{"formula": "Cl2SnY2", "sg": "R-3m", "xc": "r2SCAN+rVV10", "cell volume per atom [Å^3/atom]": 28.3}
{"formula": "AlBe2CuTe4", "sg": "I-4", "xc": "HSE", "theoretical bandgap energy [eV]": 2.38}
{"formula": "LaCH", "sg": "C2/m", "xc": "r²SCAN", "cell volume per atom [Å^3/atom]": 16.3}
{"formula": "Hf2Zr3NiBi3", "sg": "P63/mcm", "xc": "r²SCAN", "magnetic moment [μB per atom]": 0.00}
{"formula": "BBrO3Sn2", "sg": "P321", "xc": "r2SCAN+rVV10", "E_f [eV/atom]": -1.72}
{"formula": "CHo3Mg", "sg": "Pm-3m", "xc": "PET-OMat, quasi-harmonic to first order (on a structure that the potential relaxed and DFT didn't)", "α_L (directional avg., 300 K, ML potential) [×10⁻⁶ K⁻¹]": 8.8, "average coefficient of linear thermal expansion between 300 and 1000 K from a machine-learned interatomic potential [×10⁻⁶ K⁻¹]": 9.4, "thermodynamic Grüneisen parameter at 300 K computed with a machine-learned interatomic potential": 1.05, "a-axis CTE at 300 K (MLIP) [×10⁻⁶ K⁻¹]": 8.8, "linear thermal expansivity parallel to b at T = 300 K (machine-learned force field) [×10⁻⁶ K⁻¹]": 8.8, "axial thermal expansivity (1/c)(dc/dT) at 300 K from an ML potential [×10⁻⁶ K⁻¹]": 8.8}
{"formula": "cesium iodate", "sg": "Pmn21", "xc": "r2SCAN+rVV10", "largest principal effective mass of holes [m₀]": 1.31, "vertical energy spacing from the valence band edge to the next band below [eV]": 0.69, "smallest splitting between the lowest and next conduction bands near the conduction band minimum [eV]": 0.34, "minimum splitting between the top two valence bands near the VBM [eV]": 0.59, "energy separation between the CBM and the opposite-spin conduction band edge [eV]": 0.00, "splitting between the spin-up and spin-down valence band maxima [eV]": 0.00}
{"formula": "Br2Cd3S2", "sg": "R-3m", "xc": "HSE06+D3", "magnetic moment [μB per atom]": 0.00}
{"formula": "rhombohedral AgBiSe2", "sg": "R-3m", "xc": "HSE", "theoretical bandgap energy [eV]": 0.72, "lab value": "AgBiSe2 (P-3m1): band gap = 0.6 eV (at an unstated temperature)"}
{"formula": "LiNNi3", "sg": "Pm-3m", "xc": "r²SCAN", "current polarization (j_↑ − j_↓)/(j_↑ + j_↓) [%]": -11, "minimum plasma frequency over all directions [eV]": 3.13, "max. eigenvalue of the ω_p tensor [eV]": 3.13, "ρλ figure of merit [10⁻¹⁶ Ω m²]": 14.7, "ρ × λ (best axis) [10⁻¹⁶ Ω m²]": 14.7, "ρλ along the worst axis [10⁻¹⁶ Ω m²]": 14.7}
{"formula": "Al2InY", "sg": "P4/mmm", "xc": "r²SCAN", "magnetic moment [μB per atom]": 0.00}
{"formula": "C4CaCdN4Se4", "sg": "I-4", "xc": "r²SCAN", "remark": "without LO-TO splitting", "maximum zone-center phonon frequency (no LO-TO splitting) [cm⁻¹]": 2165}